First-principles data

At the PBEsol level, Mg$_2$STe (P3m1, #156) shows an ε$_∞$ (isotropic average) of 5.057, an isotropically averaged refractive index n(λ → ∞) of 2.249 and an optical birefringence (extraordinary minus ordinary) of 0.028. According to r2SCAN+D3(BJ), Be$_2$Br$_3$I (Cm, #8) has an ε$_∞$ (isotropic average) of 3.089 and an isotropically averaged refractive index n(λ → ∞) of 1.757. At the PBEsol level, barium selenite (BaSeO$_3$) (P2$_1$/m, #11) shows an ε$_∞$ (isotropic average) of 3.525 and an isotropically averaged refractive index n(λ → ∞) of 1.878. At the r²SCAN level, ZrAsPS6 (Pm) shows an ε$_∞$ (isotropic average) of 5.875 and an isotropically averaged refractive index n(λ → ∞) of 2.424. At the PBE level, ScInN2 (Pmmn) shows an ε$_∞$ (isotropic average) of 8.906. According to PBEsol, AlAs$_4$Ga$_4$P (I$\bar{4}$m2, #119) (remark: doubtful) has an ε$_∞$ (isotropic average) of 12.54 and an isotropically averaged refractive index n(λ → ∞) of 3.542. According to PBE, ilmenite NaSbO3 (R-3) has an ε$_∞$ (isotropic average) of 3.306, an isotropically averaged refractive index n(λ → ∞) of 1.818 and an optical birefringence (extraordinary minus ordinary) of -0.239. In experiments on it, the refractive index is 1.75 (powder, commercial grade, about 95% pure) and the size of the birefringence is 0.21 (at 589 nm, optically negative, rotary compensator). According to PBE, AlGa$_2$N$_4$Sc (Cm, #8) has an ε$_∞$ (isotropic average) of 8.261 and an isotropically averaged refractive index n(λ → ∞) of 2.874. At the PBE level, BaO$_9$Sr$_2$Ti$_3$ (P$\bar{3}$m1, #164) shows an ε$_∞$ (isotropic average) of 6.476 and an isotropically averaged refractive index n(λ → ∞) of 2.545. At the r²SCAN level, Cl$_3$FLi$_4$ (Pm$\bar{3}$m, #221) shows an ε$_∞$ (isotropic average) of 2.636, an isotropically averaged refractive index n(λ → ∞) of 1.623 and an optical birefringence (extraordinary minus ordinary) of 0.000. According to PBEsol, HfO2 (P42/nmc) has an ε$_∞$ (isotropic average) of 5.134, an isotropically averaged refractive index n(λ → ∞) of 2.266 and an optical birefringence (extraordinary minus ordinary) of -0.105. As measured, HfO2 (phase not stated) has an electronic permittivity of 4 (refractive index squared) and a refractive index of 1.95 (infrared). At the PBE level, InAlO3 (R32) shows an ε$_∞$ (isotropic average) of 4.165, an isotropically averaged refractive index n(λ → ∞) of 2.041 and an optical birefringence (extraordinary minus ordinary) of -0.076. According to PBEsol, Al$_3$GaN$_6$Sc$_2$ (Cm, #8) has an ε$_∞$ (isotropic average) of 5.809 and an isotropically averaged refractive index n(λ → ∞) of 2.410. At the PBE level, Al4Sb3As (P-43m) (remark: doubtful) shows an ε$_∞$ (isotropic average) of 11.80. According to PBEsol, InN$_3$ScY (I4mm, #107) (remark: doubtful) has an ε$_∞$ (isotropic average) of 10.70 and an isotropically averaged refractive index n(λ → ∞) of 3.271. At the PBE level, SrPb2Ti3O9 (P4mm) shows an ε$_∞$ (isotropic average) of 5.984 and an isotropically averaged refractive index n(λ → ∞) of 2.446. According to PBEsol, Ba$_4$OS$_3$ (Pm$\bar{3}$m, #221) has an ε$_∞$ (isotropic average) of 4.973, an isotropically averaged refractive index n(λ → ∞) of 2.230 and an optical birefringence (extraordinary minus ordinary) of 0.000. According to PBEsol, natisite-type GeLi$_2$O$_5$Ti has an ε$_∞$ (isotropic average) of 3.775, an isotropically averaged refractive index n(λ → ∞) of 1.943 and an optical birefringence (extraordinary minus ordinary) of -0.088. At the PBE+D3(BJ) level, PtS$_2$Se$_2$Sn (Pm, #6) (remark: doubtful) shows an ε$_∞$ (isotropic average) of 16.70 and an isotropically averaged refractive index n(λ → ∞) of 4.087. At the PBEsol level, AlAs$_2$Ga (Pmn2$_1$, #31) (remark: doubtful) shows an ε$_∞$ (isotropic average) of 11.61 and an isotropically averaged refractive index n(λ → ∞) of 3.408. At the r²SCAN level, ClFLi$_2$ (P4/mmm, #123) shows an ε$_∞$ (isotropic average) of 2.439, an isotropically averaged refractive index n(λ → ∞) of 1.562 and an optical birefringence (extraordinary minus ordinary) of -0.035. According to PBEsol, KO$_8$Rb$_2$Ta (I$\bar{4}$2m, #121) has an ε$_∞$ (isotropic average) of 2.773, an isotropically averaged refractive index n(λ → ∞) of 1.665 and an optical birefringence (extraordinary minus ordinary) of 0.000. According to PBE+D3(BJ), antimony oxybromide (SbOBr) (P4/nmm, #129) has an ε$_∞$ (isotropic average) of 7.375 and an isotropically averaged refractive index n(λ → ∞) of 2.716. At the LDA level, Li$_3$PS$_2$Se$_2$ (Fmm2, #42) shows an ε$_∞$ (isotropic average) of 5.039 and an isotropically averaged refractive index n(λ → ∞) of 2.245.